Simulation summary

Task: estimate the r²SCAN result for WSnRaO6 (space group No. 11).
Answer: mass density 7.44 g/cc, E_hull (compound itself excluded from the hull) 94 meV per atom and atomisation energy per atom 5.72 eV/atom

Q: What does r2SCAN+rVV10 give for Te2Se2O3 (space group No. 5)?
A: The mass density is 5.39 g/cc, the E_hull (compound itself excluded from the hull) is 126 meV per atom and the atomisation energy per atom is 3.31 eV/atom.

Task: estimate the r²SCAN result for GaSi2 (space group No. 164).
Answer: mass density 3.37 g/cc, E_hull (compound itself excluded from the hull) 194 meV per atom, atomisation energy per atom 3.86 eV/atom and density of states at the Fermi level 0.19 per eV per atom

Task: estimate the r²SCAN result for AlLa (space group No. 63).
Answer: average volume per atom 30 Å³/atom

Task: estimate the r2SCAN+rVV10 result for InAlSnO4 (space group P4/nmm).
Answer: magnetization M 0.0 μB/atom

Q: What does r2SCAN+rVV10 give for Mg2VSe4F (space group P21/m)?
A: The mass density is 4.43 g/cc, the atomisation energy per atom is 3.98 eV/atom and the density of states at the Fermi level is 0.273 per eV per atom.

Q: What does r²SCAN give for Cu2RuO4 (space group Imma)?
A: The formation energy per atom is -0.9 eV/atom.

Q: What does r2SCAN+rVV10 give for Ge3As2Se3 (space group P4/mmm)?
A: The mass density is 6.03 g/cc, the E_hull (compound itself excluded from the hull) is 246 meV per atom, the atomisation energy per atom is 3.27 eV/atom and the density of states at the Fermi level is 0.38 per eV per atom.

Q: What does r²SCAN give for KNa2MnGa2O6(OH)4 (space group P1)?
A: The magnetization M is 0.0 μB/atom.

Task: estimate the r²SCAN result for a (112) slab of tantalum arsenide (space group No. 109).
Answer: surface formation energy 2.0 J m⁻²

Task: estimate the PBEsol+DMFT at 600 K with a fixed double counting, paramagnetic result for Ru3CoAs8 (space group No. 10) (double counting: fixed, bands: pbesol, kelvin: 600).
Answer: band gap of the paramagnetic state from DMFT 0.0 eV, DFT+DMFT mass enhancement factor 1.92, Sommerfeld parameter γ per f.u. in dynamical mean-field theory (DMFT) 22.1 mJ/(mol K²), maximum persistent local magnetic moment along one axis in the paramagnetic state (DMFT) 0.49 μB and largest equal-time local moment along one axis in DMFT 1.43 μB

Task: estimate the r²SCAN result for LiAlW2N4 (space group P-3m1).
Answer: rigidity modulus 161 GPa and elastic modulus 394 GPa

Q: What does r²SCAN give for Cu7O3 (space group No. 12)?
A: The mass density is 6.51 g/cc, the E_hull (compound itself excluded from the hull) is 44 meV per atom, the atomisation energy per atom is 4.00 eV/atom and the density of states at the Fermi level is 0.05 per eV per atom.

Task: estimate the r2SCAN+rVV10 result for Ru2P2Se (space group No. 12).
Answer: formation energy per atom -0.4 eV/atom

Q: What does r2SCAN+rVV10 give for hexagonal gallium telluride (no spin)?
A: The average volume per atom is 30 Å³/atom.
In the lab, GaTe (C2/m) shows a volume of 29.94 Å³/atom (diffraction).

Task: estimate the r²SCAN result for ZnMn6Nb2Ti3 (space group No. 2).
Answer: formation energy per atom -0.1 eV/atom

Task: estimate the r2SCAN+rVV10 result for VMnSe3F (space group No. 8).
Answer: magnetization M 0.8 μB/atom

Task: estimate the r²SCAN result for the (221) surface of MnAl3 (space group Pm-3m).
Answer: WF 4.1 eV

Q: What does r²SCAN give for HfYGe2N5 (space group No. 111)?
A: The magnetization M is 0.0 μB/atom.

Task: estimate the r2SCAN+rVV10 result for LaCuSiTe4 (space group P4/nmm).
Answer: formation energy per atom -0.5 eV/atom

Q: What does r2SCAN+rVV10 give for BiAgS (space group No. 62)?
A: The average volume per atom is 28 Å³/atom.

Task: estimate the r2SCAN+rVV10 result for MoSe4 (space group No. 1).
Answer: theoretical energy band gap 0.7 eV

Q: What does r²SCAN give for MoTa2N (space group No. 38)?
A: The mass density is 14.12 g/cc, the E_hull (compound itself excluded from the hull) is 165 meV per atom, the atomisation energy per atom is 7.21 eV/atom and the density of states at the Fermi level is 0.37 per eV per atom.

Q: What does r2SCAN+rVV10 give for silica (space group No. 12)?
A: The mass density is 1.84 g/cc, the E_hull (compound itself excluded from the hull) is 42 meV per atom and the atomisation energy per atom is 6.52 eV/atom.
Experimentally, SiO2 (phase not stated) has a density of 2.65 g/cm³ (crystalline). Experimentally, SiO2 (α-quartz, P3121) has a cohesive energy of 6.41 eV per atom.